DFT results

At the DD-RSH-CAM with spin-orbit coupling level, Tl2BaTe2 (thallium barium telluride) (space group R-3m) shows a calculated E_g of 1.66 eV.
According to r²SCAN, orthorhombic zinc silicon nitride (space group Pna21) has a formation energy from the elements of -0.97 eV per atom.
At the r2SCAN+D4 level, HSCl (space group P-4) shows a formation energy from the elements of -0.21 eV per atom.
In experiments on LaRu3Si2 (P63/m), the volume is 16.55 Å³/atom (diffraction). At the r²SCAN level, LaRu3Si2 (lanthanum ruthenium silicide) (space group Cccm) shows a mean atomic volume of 16.5 Å³ per atom.